Simulation summary

At the GGA-PBE level, copper tantalum oxide (Cu2Ta2O7) (space group C2, #5) shows a me* of 2.69 m_e.
According to PBEsol+SOC, titanium diboride (TiB2) (space group P6/mmm, #191) (in the unit cell of HfB2) has a D(E) averaged from about 0.2 eV below to about 0.2 eV above EF of 0.150 states/eV per atom and an average electron speed at the Fermi level of 4.298 10⁵ m/s.
At the GGA-PBE level, the Cu-Al compound CuAl (space group P-6m2, #187) (-2.25% strain along [0001], no Poisson relaxation) shows a lowest zone-centre optic mode frequency (negative when imaginary) of 184.9 cm^-1.
According to r²SCAN, lanthanum iridium germanide (LaIrGe) (space group I4_1md, #109) (in the unit cell of LaAlGe) has an average distance from each atom to its closest neighbor of 2.732 Å and an average distance from the Ir site to its 3 nearest neighbors of 2.494 Å.
At the TPSS level, sphalerite-type cadmium(II) selenide (under +1.5% shear between [001] and [110]) shows a calculated energy band gap of 0.68 eV. Experimentally, unstrained CdSe (sphalerite, F-43m) has a band gap of 1.7 eV (300 K, direct).
According to GGA-PBE, sodium lithium sulfide (Na2LiS3) (space group Amm2, #38) (P = 3 GPa) has a V/N of 19.3 Å³ per atom.
At the GGA-PBEsol level, Te4Se5 (space group P1) (+1.5% biaxial strain in the (100) plane) shows a longest Te–X distance (X = first-shell neighbor) of 3.286 Å and an εzz (z normal to the (100) plane) of -1.407 %.
According to PET-OMat-S (machine-learned potential), manganese cobalt silver germanide (MnCoAgGe) (space group F-43m, #216) has a V/N of 14.2 Å³ per atom.
At the LDA level, the Mo-Cu compound Mo6Cu7 (space group R-3m, #166) ((0001) biaxial strain, ε = +3%) shows a V/N of 13.2 Å³ per atom.
At the PET-OMat-S (machine-learned potential) level, 21R-carborundum (uniaxial strain ε = +0.75% along [0001]) shows a V/N of 10.5 Å³ per atom. Measurements on unstrained SiC (P3m1) find a volume of 10.34 Å³/atom (diffraction).
According to PBE+U, Eu2SiS4 (space group P21/m) has a heat of formation of -1.84 eV per atom.
According to rev-vdW-DF2, Zn3H4O5 (space group P-3m1) (remark: doubtful) has a unit-cell parameter c of 11.87 Å.
At the PBE+D3(BJ) level, MoWP2Br2 (space group P-6m2, #187) shows an a-axis lattice constant of 3.198 Å, a unit-cell parameter c of 12.19 Å, a theoretical density of 7.714 g/cm³ and an average distance from each atom to its closest neighbor of 2.539 Å.
At the GGA-PBEsol level, lithium vanadium hydride (LiVH4) (space group I4_1md, #109) (remark: not the ground state) shows a theoretical density of 2.179 g/cm³, an average distance from each atom to its closest neighbor of 1.736 Å, an a-axis lattice constant of 5.566 Å, a unit-cell parameter c of 6.093 Å and an average distance from the H site to its 3 nearest neighbors of 1.810 Å.
According to EAM (force field), the Au-Ag compound AuAg3 (space group Pmmn, #59) (uniaxial strain ε = -2.4% along [010]) has an E(ε) − E(0) of 4.265 meV/atom and an applied uniaxial stress (σ > 0 for tension) of -3.397 GPa.
At the SevenNet-l3i5 (machine-learned potential) level, cubic SrTiO3 (space group Pm-3m) (+1% uniaxial strain along [111]) shows a lowest zone-centre optic mode frequency (negative when imaginary) of -141.1 cm^-1.
According to PET-OMat-S (machine-learned potential), fcc titanium has an E − E_bcc of -54.25 meV/atom.
At the GGA-PBEsol level, yttrium gallium oxide (YGaO3) (space group R32, #155) (R32 ordered phase, 57% dissimilar pairs) shows a theoretical density of 5.733 g/cm³, an average distance from each atom to its closest neighbor of 2.029 Å, an a-axis lattice constant of 5.371 Å and a unit-cell parameter c of 28.75 Å.
At the PBE+D3 level, indium gallium phosphide (InGaP2) (space group P3m1, #156) (P3m1 ordered phase, 50% dissimilar pairs) (remark: doubtful: it includes the strain energy of another functional's geometry) shows a ΔE relative to the P3m1 ordered structure (25% unlike pairs) of -22.06 meV/atom.
According to GGA-PBEsol, strontium titanium tantalum oxide (Sr2TiTaO6) (space group P4/mmm, #123) ((001) biaxial strain, ε = -0.75%) has a D(E) averaged from about 0.2 eV below to about 0.2 eV above EF of 0.197 states/eV per atom, an E(ε) − E(0) of 2.107 meV/atom and an average of the two in-plane principal stresses (tension taken as positive) of -3.369 GPa.
According to r²SCAN+SOC, TiO2 (space group P42/nmc) has a me* of 0.79 m_e. In the lab, TiO2 (anatase, I41/amd) shows an electron mass of 1 m_e (single crystal).
According to GGA-PBE, potassium manganese platinum fluoride (K4MnPtF12) (space group R-3m, #166) has a heat of formation of -2.43 eV per atom.
At the GGA-PBE level, the Ti-Co-Ni-Ga compound TiCoNiGa (space group P4mm, #99) (in the unit cell of TiCoNiAl) shows an average distance from each atom to its closest neighbor of 2.531 Å and an average distance from the Ga site to its 14 nearest neighbors of 2.727 Å.
According to GGA-PBE, barium zirconium aluminum germanide (BaZrAl4Ge4) (space group P2/m, #10) ((001) biaxial strain, ε = -0.5%) has a D(E) averaged from about 0.2 eV below to about 0.2 eV above EF of 0.423 states/eV per atom and an average of the two in-plane principal stresses (tension taken as positive) of -0.434 GPa.